Crystal; Space group; Case; Method; Remark; Result; lab value
Br6 Ir1 Mn1; C2/c, #15; -; DFT-LDA; -; largest atomic spin magnetic moment 3.663 Bohr magnetons; -
Fe2 Pd1 Pt1 (110) surface; Pmmm, #47; film 6.6 angstroms in thickness; GGA-PBE; -; "density of electronic states g(E) within roughly 0.2 eV on either side of the Fermi level 0.873 states/eV per atom; spin polarization near the Fermi level -68.35 %; largest atomic spin magnetic moment 3.091 Bohr magnetons"; -
anatase hafnium oxide (100) surface; -; film 4.0 angstroms in thickness; PBE0@PBE; -; calculated bandgap 6.71 eV; bulk HfO2 (phase not stated): band gap 5.8 eV
SnS (tin monosulfide); Pnma, #62; (010) surface, film 8.0 angstroms in thickness; SCAN; -; IP 5.09 eV; SnS (Pnma): ionisation energy 4.71 eV (single crystal, 300 K, XPS)
Br1 Fe2 P1; P4mm, #99; 2D slab, 3-layer-thick film; DFT-LDA; doubtful; electron work function 4.25 eV; -
C3 Ta2 V1 (001) surface; Immm, #71; film 18.6 angstroms in thickness; DFT-LDA; -; electron work function 4.41 eV; -
NbS; P-6m2; (11-20) surface, 6.5 Å film; r²SCAN; -; density of electronic states g(E) within roughly 0.2 eV on either side of the Fermi level 0.559 states/eV per atom; -
Al3 N5 Y2; R-3m, #166; neutral aluminum monovacancy (VAl) (site 1 of 2), 40 atoms per supercell, pure elements as reference; GGA-PBEsol; -; E_form 8.10 eV; -
alpha-cadmium sulfate; Pmn2_1, #31; -; GGA-PBEsol; -; ΔHf -1.44 eV atom⁻¹; formation enthalpy -1.612 eV/atom (powder, standard thermochemical table)
Be1 O2 Zn1 (110) surface; I-42d, #122; film 6.1 angstroms in thickness; HSE06@PBE; -; calculated bandgap 4.35 eV; -
Ga2Te3 (gallium(III) telluride); Cc, #9; -; GGA-PBE; -; compression modulus 20 GPa; -
rhombohedral bismuth triiodide; R-3, #148; 2D slab, 3-layer-thick film; PBE0@PBE; -; CBM depth below vacuum 3.44 eV; -